Computed values

* monoclinic TaSe3 (space group P21/m, #11), (100) surface: r²SCAN+D4 surface energy 0.3 J/m2
* orthorhombic Ta2Os5Ga2 (space group Cmcm, #63): r2SCAN meta-GGA bulk modulus 297 GPa
* CsPt2In3 (space group P-3m1): r²SCAN+rVV10 net moment 0.0 μB/atom
* triclinic Bi3B4Br5 (space group P1, #1), (1-11) surface: r²SCAN+rVV10 surface energy 0.2 J/m2
* orthorhombic BeAl2SnN4 (space group Pmc21, #26), (010) surface: r2SCAN meta-GGA work function 5.2 eV
* SiBAsO6 (space group P212121), (100) surface, against: CdTe: r²SCAN+rVV10 semilocal ionisation energy 10.08 eV, semilocal electron affinity 4.69 eV
* YbO (space group Fm-3m): HSE06 hybrid DFT calculated band gap 0.6 eV; vs expt.: YbO (Fm-3m): band gap 0.25 eV (film, optical absorption)
* Hf3TiGe7TcF32 (space group Cm): optB88-vdW (remark: the magnetic order is undecided) largest atomic moment 3.43 μB, magnetisation 0.09 T
* cubic ordered Na0.875Li0.125 (space group Fm-3m, #225), (110) surface: r2SCAN meta-GGA surface energy 0.3 J/m2
* Cs3Ni2Se4 (space group P-1): r2SCAN meta-GGA (remark: the magnetic order is undecided) largest atomic moment 0.45 μB, magnetisation 0.00 T, lead of parallel spins over the best other order -0.3 meV per magnetic atom
* monoclinic CaPbO2 (space group C2/c, #15): r2SCAN meta-GGA volume 16 Å³/atom
* orthorhombic ScSBr (space group Pmmn, #59): r²SCAN+rVV10 net moment 0.0 μB/atom
* Zn (space group P63/mmc), face: (0 0 1): r2SCAN meta-GGA (remark: with most of the surface rearranged) mean surface energy of the equilibrium shape 0.54 J/m², share of the equilibrium shape on its main form of face 50 %, flatness of the equilibrium shape 1.85, elongation of the equilibrium shape 1, formation energy of a 5 nm particle 0.080 eV per atom, share of the equilibrium shape on {001} 48 %; vs expt.: Zn (phase not stated): mean surface energy 0.83 J/m² (at the melting point)
* MgTi2CON (space group P4/nmm): r2SCAN meta-GGA calculated band gap 0.0 eV
* monoclinic Sn(SO4)F2 (space group P21/c, #14), (103) surface: r2SCAN meta-GGA semilocal ionisation energy 9.28 eV, semilocal electron affinity 5.78 eV
* tetragonal Ti2Ag2Al (space group I4/mmm, #139): r2SCAN meta-GGA largest atomic moment 0.72 μB, magnetisation 0.00 T, size of the spin polarisation at Fermi level 0.00 %, lead of parallel spins over the best other order -6 meV per magnetic atom
* ScTa2O5N (space group P21/c): HSE06 hybrid DFT net moment 0.0 μB/atom
* monoclinic TiGe3O8 (space group C2/m, #12), (001) surface: r2SCAN meta-GGA surface energy 1.1 J/m2
* rhombohedral ordered MgTe0.25Se0.75 (space group R-3m, #166): r²SCAN+rVV10 volume 22 Å³/atom
* orthorhombic BaY3Pt4 (space group Pmn21, #31): r2SCAN meta-GGA (remark: with spin-orbit coupling) energy above competing phases 33 meV/atom
* monoclinic Lu2(CN2)3 (space group C2/m, #12): r2SCAN meta-GGA volume 15 Å³/atom; vs expt.: Lu2(CN2)3 (R32): volume 15.16 Å³/atom (293 K, diffraction)
* Ac5OsS4 (space group I4/m): r2SCAN meta-GGA density 8.17 g/cm³, energy above competing phases 42 meV/atom, cohesive energy 5.56 eV/atom, states at Fermi level 0.72 per eV per atom
* rhombohedral TlIn7P8 (space group R3m, #160): r²SCAN+rVV10 net moment 0.0 μB/atom
* TiTc2Al (space group Fm-3m), (100) surface: r2SCAN meta-GGA surface energy 2.3 J/m2
* KSr7V4O16TeI (space group P1): HSEsol net moment 0.0 μB/atom
* cubic ScVFe2 (space group Fm-3m, #225): r2SCAN meta-GGA density 5.98 g/cm³, energy above competing phases 180 meV/atom, cohesive energy 4.46 eV/atom, states at Fermi level 0.92 per eV per atom
* rhombohedral CaMg3ZnO5 (space group R3m, #160): r²SCAN+rVV10 shear modulus 97 GPa, Young's modulus 242 GPa
* orthorhombic Ba23YBiTh7S56 (space group Amm2, #38): r²SCAN+rVV10 net moment 0.0 μB/atom
* monoclinic CaAs2O6 (space group C2/c, #15): HSE06 hybrid DFT calculated band gap 5.2 eV
* monoclinic Ag4Mg8ZnAl3Te16 (space group Pm, #6): r2SCAN meta-GGA shear modulus 11 GPa, Young's modulus 31 GPa
* Hf3Zr9O4 (space group R32), (0001) surface: r2SCAN meta-GGA surface energy 1.9 J/m2
* Ni3V2O8 (space group R-3m), ion: Cu, by: interstitial, directions: 1: r²SCAN+U (on a learned potential's structures, which DFT didn't relax again where its forces were small, with any size correction from that potential's own relaxations) migration barrier for interstitial Cu along the easiest path 3.27 eV